Simulation summary

formula & symmetry & case & functional & remark & result & experiment \\
\hline
intermetallic RuPt5 & P4/mmm & (110) slab, 7.7 Å thin film & r²SCAN & - & average nearest-neighbour interatomic distance 2.651 angstrom; vertical distance between the film's topmost and bottommost nuclei 5.750 angstrom; minimum atomic pair distance r_min 2.542 angstrom & - \\
intermetallic MgScCuZn & F-43m & neutral Zn-on-Cu antisite (Zn_Cu), vs. pure elements, 32 atoms/cell & HSE & doubtful: it includes the strain energy of another functional's geometry & defect formation enthalpy ΔHf -0.2 eV & - \\
LaRhSn3 & I4mm & (100) surface, 9.5 Å film & r²SCAN & - & DOS within ~0.2 eV of EF 0.469 states/eV per atom & - \\
LaPdAl11 & P-1 & neutral O interstitial, 26-atom cell & r²SCAN & - & maximum displacement of a host atom from its unrelaxed position 0.124 angstrom & - \\
Na3H2I & Immm & (100) slab, 8.6 Å thin film & GGA-PBEsol & - & surface energy 0.3 J m⁻² & - \\
intermetallic Nb6Mo5Cu & Immm & (001) slab, 13.5 Å thin film & GGA-PBEsol & - & electron work function 4.8 eV & - \\
Ir2W2PO9 & P1 & close dopant pair & r²SCAN & - & DOS within ~0.4 eV of EF 0.240 states/eV per atom & - \\
uranium rhenium boride (UReB4) & Cmmm & (010) slab, 13.9 Å thin film & GGA-PBEsol & - & DOS within ~0.2 eV of EF 0.694 states/eV per atom & - \\
6R-CaSi2 & R-3m & neutral vacancy on the Ca sublattice (V_Ca), 24-atom supercell & SCAN+rVV10 & doubtful & DOS within ~0.4 eV of EF 0.168 states/eV per atom & - \\
Nb4InC2P & P-6m2 & (11-20) slab, 8.0 Å thin film & GGA-PBEsol & - & surface energy 2.7 J m⁻² & - \\
SnPtS2Te2 & Pm & Se incorporated on the Te sublattice (Se_Te) (next to 1 Pt and 2 Sn), 25% Se substitution & HSE06+D3 & - & lattice parameter a 5.867 angstrom; unit cell dimension b 3.787 angstrom; cell parameter along the c axis 6.495 angstrom; average bond length at the dopant site (3 nearest neighbors) 2.622 angstrom; change in average atomic volume -1.493 % & - \\
intermetallic YbZnSn & P63mc & - & GGA-PBEsol & - & volume per atom 22 Å³ per atom & volume = 23.32 Å³/atom (diffraction) \\
HgZn2Te3 & Cc & (010) surface, 13.2 Å film & GGA-PBEsol & - & surface energy 0.3 J m⁻² & - \\
sodium magnesium tin selenide (Na2MgSnSe4) & I-4 & (100) slab, 17.2 Å thin film & HISS & - & computed lowest direct band-gap energy E_dir 2.982 eV & - \\
intermetallic PdNiSn2 & P4mm & - & vdW-DF2 & - & DOS within ~0.4 eV of EF 0.482 states/eV per atom & - \\
Y3Ni2AuIn3 & P-62m & (10-10) surface, 19.5 Å film & r²SCAN & - & computed band-gap energy 0.0 eV & - \\
Ti8C4N3O & R-3m & neutral O self-interstitial (O_i), vs. pure elements, 32 atoms/cell & SCAN & doubtful: it includes the strain energy of another functional's geometry & defect formation enthalpy ΔHf 1.8 eV & - \\
Ti5Ni5Ge6 & Pm & neutral Ge-on-Ni antisite (site 2 of 4), 32-atom cell & GGA-PBEsol & - & DOS within ~0.4 eV of EF 0.611 states/eV per atom & - \\
scandium tantalum boride (Sc2TaB2) & C2/c & - & rev-vdW-DF2 & doubtful: it includes the strain energy of another functional's geometry & formation energy -0.2 eV/atom & - \\
intermetallic FeIr3 & P4/mmm & Pb incorporated on the Ir sublattice (Pb_Ir) (site 2 of 2), 1 of 24 replaced & GGA-PBEsol & - & DOS within ~0.4 eV of EF 1.091 states/eV per atom; spin polarization near the Fermi level 2.52 %; largest local spin magnetic moment μ_spin 2.438 Bohr magnetons & - \\
intermetallic Nb3MoRu2 & P4/mmm & - & r²SCAN & - & lattice parameter a 3.188 angstrom; cell parameter along the c axis 9.505 angstrom; volumetric mass density 9.915 g/cm^3; average nearest-neighbour interatomic distance 2.731 angstrom; minimum atomic pair distance r_min 2.726 angstrom & - \\
Rb2CaZn2Se4 & C2/m & (010) surface, 4.1 Å film & GGA-PBEsol & - & surface energy 0.3 J m⁻² & - \\
Zr2TaSe5Te & Cm & freestanding sheet, 1-layer-thick film & r²SCAN+D3(BJ) & - & formation energy -1.1 eV/atom & - \\
PbVO3Cl & Pnma & (001) slab, 3.6 Å thin film & HISS+SOC & - & CBM depth below vacuum 4.4 eV & - \\
Ti2TaRuAl4 & Pmm2 & Mo substituting for Ta, 1 in 4 & r²SCAN & - & lattice parameter a 3.914 angstrom; unit cell dimension b 3.880 angstrom; cell parameter along the c axis 8.157 angstrom; average bond length at the dopant site (12 nearest neighbors) 2.772 angstrom; change in average atomic volume -0.636 % & - \\
ZrSnSSe3 & Pm & freestanding sheet, 1-layer-thick film & r²SCAN & doubtful: it includes the strain energy of another functional's geometry & formation energy -1.0 eV/atom & - \\
titanium niobium nitride (Ti7NbN8) & R-3m & - & DFT-LDA & - & DOS within ~0.4 eV of EF 0.422 states/eV per atom & - \\
intermetallic MgNi3 & P63/mmc & (0001) slab, 4.1 Å thin film & GGA-PBEsol & - & DOS within ~0.2 eV of EF 1.375 states/eV per atom; spin polarization near the Fermi level -60.87 %; largest local spin magnetic moment μ_spin 0.521 Bohr magnetons; magnetocrystalline anisotropy energy E_MCA (positive favors an easy axis) -0.042 meV/atom; MAE per unit area of the film (positive for easy axis) -0.234 mJ/m²; orbital magnetic moment μL of the most magnetic species 0.042 Bohr magnetons & - \\
lanthanum ruthenium germanide (LaRuGe) & P4/nmm & (100) slab, 17.2 Å thin film & r²SCAN & - & surface energy 1.2 J m⁻² & - \\
Sn2Mo2S7Te & Cm & N incorporated on the S sublattice (N_S) (site 4 of 5), 1 of 28 replaced & HSE & - & substitutional energy 1.5 eV & - \\
Rb5CoTeO2 & P4/mmm & neutral vacancy on the Rb sublattice (V_Rb) (10-fold site), 36-atom supercell & GGA-PBEsol & - & total magnetic moment per cell 9 Bohr magnetons; largest local spin magnetic moment μ_spin 1.788 Bohr magnetons & - \\
gallium bismuth telluride (GaBiTe2) & R-3m & (10-10) slab, 7.6 Å thin film & TASK & - & CBM depth below vacuum 3.9 eV & - \\